Computed values

When barium nickel fluoride (BaNiF4) (#36) is calculated with r²SCAN+rVV10, the a is 4.155 Å, the lattice constant b is 14.219 Å and the c is 5.739 Å. As measured, BaNiF4 (Cmc21) has a = 4.159, b = 14.492, c = 5.808 Å (296 K, diffraction, on the paper's own axes).
When Eu3Sb4S9 (Pnma) is calculated with DFT-HSE06, the a is 16.569 Å, the lattice constant b is 3.964 Å and the c is 24.368 Å. In experiments on it, a = 16.495, b = 4.031, c = 23.843 Å (diffraction, on the paper's own axes).
We ran PBE+D3 on rock-salt AgBr (#225) and found that its a is 5.732 Å. Measurements on it find a = 5.77 Å (sodium chloride structure, 298 K).
When B20 RuGe (#198) is calculated with PBE0, the a is 4.826 Å. In the lab, it shows a = 4.846 Å (FeSi type, x-ray diffraction).